Simulation summary

PBEsol run on rhombohedral ordered Mg0.5Cd0.5Se [R3m, rhombohedral] (remark: without LO-TO splitting) finished: highest zone-center phonon = 304 cm⁻¹
PBEsol run on monoclinic Al1 Li1 O8 Se2 [C2/m, monoclinic] (remark: without LO-TO splitting) finished: highest zone-center phonon = 971 cm⁻¹
PET-OMAD-S (machine-learned potential) run on tetragonal Nb4 Ni1 Pd3 Ta4 [I4mm, tetragonal], under an applied pressure of 3 GPa (remark: without LO-TO splitting) finished: highest zone-center phonon = 228 cm⁻¹
PBEsol run on tetragonal Bi2 Ca1 Cs2 Mg1 [P-4m2, tetragonal] (remark: without LO-TO splitting) finished: highest zone-center phonon = 201 cm⁻¹
SevenNet-l3i5 (machine-learned potential) run on orthorhombic As2 O3 Zr3 [Cmcm, orthorhombic] (remark: without LO-TO splitting) finished: highest zone-center phonon = 671 cm⁻¹
r2SCAN run on tetragonal Ir1 Pd1 Ti4 [P4/mmm, tetragonal] (remark: without LO-TO splitting) finished: highest zone-center phonon = 337 cm⁻¹
r2SCAN run on cubic Ca1 O4 V2 [Fd-3m, cubic] (remark: doubtful: the run may have ended in a false, metastable or unconverged electronic or spin state; without LO-TO splitting) finished: highest zone-center phonon = 679 cm⁻¹
r2SCAN run on trigonal As3 Ga5 In1 Sb3 [P3m1, trigonal] (remark: without LO-TO splitting) finished: highest zone-center phonon = 253 cm⁻¹
r2SCAN+D3(BJ) run on cubic H [Pa-3, cubic], under an applied pressure of 2 GPa (remark: without LO-TO splitting) finished: highest zone-center phonon = 4418 cm⁻¹; vs experiment: H2 (P63/mmc) at ambient pressure: highest zone-centre phonon = 4150 cm⁻¹ (coherent Raman spectroscopy of the Q1(0) vibron)
MACE-MPA-0 (machine-learned potential) run on orthorhombic Cu2 V1 [Cmcm, orthorhombic] (remark: without LO-TO splitting) finished: highest zone-center phonon = 225 cm⁻¹
PBEsol run on Sr2Sc2Si2O [I4/mmm] (remark: without LO-TO splitting) finished: highest zone-center phonon = 412 cm⁻¹
PBEsol run on rhombohedral Br5 Cu1 Li4 [R3m, rhombohedral] (remark: without LO-TO splitting) finished: highest zone-center phonon = 372 cm⁻¹
r2SCAN run on VPd [Pmma], -0.75% uniaxial strain along [100] (remark: without LO-TO splitting) finished: highest zone-center phonon = 240 cm⁻¹
PBEsol run on zinc-blende GaSb [F-43m], at 1.5 GPa (remark: without LO-TO splitting) finished: highest zone-center phonon = 230 cm⁻¹; vs experiment: GaSb (zinc blende, F-43m) at ambient pressure: highest zone-centre phonon = 225.6 cm⁻¹ (Raman scattering)
PBEsol run on tetragonal Ca2 Cu1 N2 [I4/mmm, tetragonal] (remark: without LO-TO splitting) finished: highest zone-center phonon = 674 cm⁻¹
PET-OMat-S (machine-learned potential) run on orthorhombic Si1 W1 Zr1 [Fmmm, orthorhombic] (remark: without LO-TO splitting) finished: highest zone-center phonon = 431 cm⁻¹
LDA run on hcp Fe [P63/mmc], +0.75% biaxial strain in the (11-20) plane (remark: without LO-TO splitting) finished: highest zone-center phonon = 337 cm⁻¹
LC-ωPBE run on Ag2ZnSnS4 [I-4] (remark: without LO-TO splitting) finished: highest zone-center phonon = 384 cm⁻¹
SevenNet-l3i5 (machine-learned potential) run on Ta2WReP4 [P-6m2] (remark: without LO-TO splitting) finished: highest zone-center phonon = 428 cm⁻¹
PET-OMat-S (machine-learned potential) run on cubic Al3 Rh1 [Pm-3n, cubic] (remark: without LO-TO splitting) finished: highest zone-center phonon = 564 cm⁻¹
PET-OMat-S (machine-learned potential) run on MgNbCo2 [P4/mmm] (remark: without LO-TO splitting) finished: highest zone-center phonon = 299 cm⁻¹
rVV10 run on Hg2BrI [P42cm], on the lattice of Au2BrI (remark: without LO-TO splitting) finished: highest zone-center phonon = 137 cm⁻¹
PBEsol run on monoclinic O4 Sc1 Ta1 [P2_1/c, monoclinic] (remark: without LO-TO splitting) finished: highest zone-center phonon = 853 cm⁻¹
PET-OMat-S (machine-learned potential) run on cubic Ni2 Sn1 Ti1 [Fm-3m, cubic] (remark: without LO-TO splitting) finished: highest zone-center phonon = 210 cm⁻¹
r2SCAN run on tetragonal Cu1 Fe1 Ga2 Ir2 Ti2 [P-4m2, tetragonal] (remark: without LO-TO splitting) finished: highest zone-center phonon = 321 cm⁻¹
HSE06+D3 run on triclinic Br1 Cl2 Ga1 [P1, triclinic], same cell size and shape as InBrCl2 (remark: without LO-TO splitting) finished: highest zone-center phonon = 293 cm⁻¹
r2SCAN run on LaSc2NC2 [P-3m1] (remark: without LO-TO splitting) finished: highest zone-center phonon = 505 cm⁻¹
PBEsol run on cubic Al2 N1 Y6 [Fm-3m, cubic] (remark: without LO-TO splitting) finished: highest zone-center phonon = 423 cm⁻¹
MACE-MPA-0 (machine-learned potential) run on tetragonal Cd1 Pb4 S3 Se2 [I4mm, tetragonal] (remark: without LO-TO splitting) finished: highest zone-center phonon = 225 cm⁻¹
vdW-DF-cx run on rhombohedral Cl6 Rb2 Zr1 [R-3, rhombohedral], biaxially strained by +3.6% in the (11-20) plane (remark: doubtful; without LO-TO splitting) finished: highest zone-center phonon = 327 cm⁻¹
PET-OMat-S (machine-learned potential) run on orthorhombic Mo1 Si8 W2 Zr1 [Pmmm, orthorhombic] (remark: without LO-TO splitting) finished: highest zone-center phonon = 412 cm⁻¹
PBEsol run on B1 PbS, uniaxial [110] strain of -0.5% (remark: without LO-TO splitting) finished: highest zone-center phonon = 73 cm⁻¹; vs experiment: unstrained PbS (Fm-3m): highest zone-centre phonon = 65.04 cm⁻¹ (300 K, zone-centre TO phonon)